Computed values

With BLYP, we obtain for baddeleyite (ZrO2) (-3% biaxial strain in the (001) plane) (remark: doubtful) a harmonic mean of the directional hole effective masses of 1.566 m0.
Calculations on HfWMo2N4 (P2/m, monoclinic) with PET-OMat-S (machine-learned potential) yield a Voigt–Reuss–Hill shear modulus of 191.9 GPa, an E_Hill of 479.0 GPa, a Hill-averaged Poisson ratio of 0.248, a v_L (polycrystal) of 6.901 km s⁻¹, a polycrystalline transverse sound velocity of 3.994 km s⁻¹ and a Debye temperature from elastic constants of 602.2 K.
With DFT (PBEsol), we obtain for Ti2S (P-3m1) a volume per atom of 15.7 Å³ per atom. Experimentally, Ti2S (Pnnm) has a volume of 14.72 Å³/atom (diffraction).
With PBE0@PBE, we obtain for Ga3AlO6 (Cm, monoclinic) (at 2 GPa) a theoretical minimum direct band gap of 5.130 eV. Experimentally, Al0.5Ga1.5O3 (alloy, monoclinic beta, C2/m) has a band gap of 5.15 eV (film, XPS energy loss onset).
With DFT (PBEsol), we obtain for Mg4As2O9 (P-3) (at 6 GPa) a theoretical bandgap of 1.68 eV.
Calculations on Co3SeSn2S (R3m, rhombohedral) with SevenNet-l3i5 (machine-learned potential) (remark: without LO-TO splitting) yield a top zone-centre optical mode of 405 1/cm.
With PET-OMat-S (machine-learned potential), we obtain for Li4AuInGe2 (R-3m) a minimum optical phonon frequency ω_min at the Γ point (imaginary modes negative) of 33.22 1/cm.
With DFT (PBEsol), we obtain for TaNb2SbO10 (P4mm, tetragonal) a theoretical bandgap of 1.05 eV.